Calculated properties

Task: estimate the MACE-MPA-0 (machine-learned potential) result for LaYAl2O6 [P4/mmm].
Answer: polycrystalline shear modulus in the Voigt-Reuss-Hill approximation 123.3 GPa, VRH Young's modulus 305.3 GPa, c$_{11}$ 333.6 GPa, c$_{12}$ 126.9 GPa, c$_{13}$ 122.1 GPa and c$_{33}$ 338.5 GPa

Q: What does SevenNet-0 (machine-learned potential) give for CsNa2As [R3m]?
A: The polycrystalline shear modulus in the Voigt-Reuss-Hill approximation is 7.46 GPa, the VRH Young's modulus is 18.42 GPa, the c$_{11}$ is 31.26 GPa, the c$_{12}$ is 7.94 GPa, the c$_{13}$ is 5.75 GPa and the c$_{33}$ is 12.83 GPa.

Q: What does PET-OMat-S+D3(BJ) (machine-learned potential) give for Mg$_4$Zn$_2$S$_3$Te$_3$ [P3m1]?
A: The polycrystalline shear modulus in the Voigt-Reuss-Hill approximation is 15.85 GPa, the VRH Young's modulus is 43.09 GPa, the c$_{11}$ is 82.91 GPa, the c$_{12}$ is 41.24 GPa, the c$_{13}$ is 31.43 GPa and the c$_{33}$ is 85.26 GPa.

Task: estimate the DFT-r2SCAN result for BaZrO$_3$ (barium zirconate) [R$\bar{3}$].
Answer: polycrystalline shear modulus in the Voigt-Reuss-Hill approximation 42.62 GPa, VRH Young's modulus 112.9 GPa, c$_{11}$ 206.9 GPa, c$_{12}$ 108.3 GPa, c$_{13}$ 61.24 GPa and c$_{33}$ 133.4 GPa
In experiments on BaZrO3 (Pm-3m), the Young's modulus is 240.5 GPa (polycrystal, 96% dense, 298 K). In experiments on BaZrO3 (cubic perovskite, Pm-3m), the shear modulus is 103 GPa.

Task: estimate the SevenNet-l3i5+D3(BJ) (machine-learned potential) result for Bi$_2$SSe$_2$ [R3m].
Answer: polycrystalline shear modulus in the Voigt-Reuss-Hill approximation 16.05 GPa, VRH Young's modulus 41.62 GPa, c$_{11}$ 71.45 GPa, c$_{12}$ 28.63 GPa, c$_{13}$ 24.02 GPa and c$_{33}$ 34.65 GPa

Task: estimate the PET-MAD-S 1.6 (machine-learned potential) result for Pt$_4$Cu$_3$ [I4/mmm] (on the lattice of Au4Cu3) (remark: doubtful: it relaxed to a cell whose proportions differ from the given one's by over 8%).
Answer: polycrystalline shear modulus in the Voigt-Reuss-Hill approximation 44.48 GPa, VRH Young's modulus 118.8 GPa, c$_{11}$ 179.6 GPa, c$_{12}$ 91.74 GPa, c$_{13}$ 102.3 GPa and c$_{33}$ 137.6 GPa

Q: What does DFT-r2SCAN give for ordered HgSe$_{0.125}$Te$_{0.875}$ [Pmm2]?
A: The polycrystalline shear modulus in the Voigt-Reuss-Hill approximation is 13.35 GPa, the VRH Young's modulus is 36.13 GPa, the VRH Poisson's ratio is 0.353, the aggregate compressional wave velocity V$_P$ is 2.764 km s⁻¹, the isotropic aggregate V$_S$ is 1.317 km s⁻¹ and the θ$_D$ from the mean sound velocity is 135.2 K.

Task: estimate the MACE-MPA-0 (machine-learned potential) result for ScCdIn$_2$ [P4/mmm].
Answer: polycrystalline shear modulus in the Voigt-Reuss-Hill approximation 28.10 GPa, VRH Young's modulus 72.52 GPa, c$_{11}$ 84.55 GPa, c$_{12}$ 38.27 GPa, c$_{13}$ 45.98 GPa and c$_{33}$ 91.76 GPa

Task: estimate the DFT-PBEsol result for Mg$_4$Co$_8$Al$_3$Si [Pm$\bar{3}$m].
Answer: polycrystalline shear modulus in the Voigt-Reuss-Hill approximation 102.7 GPa, VRH Young's modulus 252.7 GPa, c$_{11}$ 269.5 GPa, c$_{12}$ 99.49 GPa, c$_{44}$ 116.5 GPa and VRH Poisson's ratio 0.230

Task: estimate the PET-OMat-S (machine-learned potential) result for Ni$_3$CuAl$_4$ [Pmmm].
Answer: polycrystalline shear modulus in the Voigt-Reuss-Hill approximation 66.93 GPa, VRH Young's modulus 174.4 GPa, VRH Poisson's ratio 0.303, aggregate compressional wave velocity V$_P$ 6.346 km s⁻¹, isotropic aggregate V$_S$ 3.375 km s⁻¹ and θ$_D$ from the mean sound velocity 486.7 K

Q: What does MACE-MPA-0 (machine-learned potential) give for CoPtCu$_5$ [R3m]?
A: The polycrystalline shear modulus in the Voigt-Reuss-Hill approximation is 60.50 GPa, the VRH Young's modulus is 160.5 GPa, the c$_{11}$ is 272.1 GPa, the c$_{12}$ is 121.3 GPa, the c$_{13}$ is 88.01 GPa and the c$_{33}$ is 252.8 GPa.

Task: estimate the DFT-r2SCAN result for In6GaSb7 [R3].
Answer: polycrystalline shear modulus in the Voigt-Reuss-Hill approximation 23.45 GPa, VRH Young's modulus 59.79 GPa, c$_{11}$ 79.93 GPa, c$_{12}$ 28.89 GPa, c$_{13}$ 23.99 GPa and c$_{33}$ 84.94 GPa